trigonal MgHg₂Zn₃Te₆ (P3m1) | vdW-DF3-opt1 (remark: doubtful: the gap is so narrow that the bands may be inverted) | mean electron mass: 0.03 m_e
RuGa2 (Fddd), -2% biaxial strain in the (100) plane | r2SCAN meta-GGA | lattice constant a: 4.792 Å | lattice constant b: 8.023 Å | lattice constant c: 8.508 Å | density: 9.769 g/cm³ | mean distance to the nearest neighbour: 2.524 Å | shortest distance from Ru to its first shell of neighbours: 2.524 Å; vs lab value: RuGa2 (orthorhombic TiSi2 type, Fddd): a = 8.19, c = 8.712 Å (ceramic, powder XRD, on the paper's own axes)
monoclinic CoFe₂Cu₂ (P2/m) | EAM (force field) | elastic Debye temperature: 326.3 K
tetragonal Cu₃AsTe₄ (I4̄2m), uniaxial strain ∥ [100]: -1% | HSE06 hybrid DFT | calculated band gap: 0.00 eV
monoclinic RbTlTeSe₄ (Cm) | MACE-MPA-0 (machine-learned potential) | lowest optical phonon at the zone centre (negative if imaginary): 26.53 cm⁻¹
tetragonal Nb₄N₅ (I4/m), +0.8% isotropic strain within the (001) plane | HSEsol | volume: 11.0 Å³/atom; vs lab value: unstrained Nb4N5 (I4/m): volume 11.28 Å³/atom (diffraction)
FrNa2AsS4 (I-42m), +0.75% biaxial strain in the (100) plane | DFT (PBEsol) | volume: 28.6 Å³/atom
Ruddlesden–Popper Cs₂CdCl₄ (I4/mmm) | r2SCAN meta-GGA (remark: without LO-TO splitting) | top optical phonon: 235 cm-1
trigonal InAl₃Sb₂P₂ (P3m1), uniaxial strain ∥ [11̄00]: +1.5% | HSE06 hybrid DFT | calculated smallest direct gap: 0.706 eV | energy relative to the unstrained cell: 1.751 meV/atom | uniaxial stress, positive in tension: 1.440 GPa
tetragonal HfTa₃P₂ (I4mm) | HSE06 hybrid DFT | calculated band gap: 0.00 eV
MnAlSi (I4mm) | PET-OMat-S (machine-learned potential) (remark: without LO-TO splitting) | top optical phonon: 493 cm-1
tetragonal CoMn₃Ni₄ (P4/mmm), uniaxial strain ∥ [110]: +0.8% | DFT (PBEsol) (remark: not the ground state) | net moment: 0.97 μB/atom
monoclinic B₄NP₂As (Cm) | GFN1-xTB (tight binding) | volume: 10.6 Å³/atom
tetragonal Nb₂MoZn (P4/mmm) | HSE06 hybrid DFT | density of states within about 0.2 eV of the Fermi level: 0.321 states/eV per atom | shear modulus (Hill average): 81.48 GPa | Young's modulus (Hill average): 213.1 GPa | elastic constant C11: 323.9 GPa | elastic constant C12: 131.8 GPa | elastic constant C13: 132.5 GPa
AgAlS2 (P3m1), -3% biaxial strain in the (0001) plane | r2SCAN meta-GGA | lattice constant a: 3.411 Å | lattice constant c: 6.960 Å | density: 4.710 g/cm³ | mean distance to the nearest neighbour: 2.384 Å | shortest distance from Ag to its first shell of neighbours: 2.421 Å | longest distance from Ag to its first shell of neighbours: 2.704 Å; vs lab value: unstrained AgAlS2 (chalcopyrite, I-42d): density 3.94 g/cm³; unstrained AgAlS2 (P3m1): a = 3.5, c = 6.84 Å (diffraction)
trigonal BaRhAsO₆ (P312) | DFT-LDA (remark: doubtful: the cell isn't fully relaxed) | largest spin moment on one atom: 0.964 μB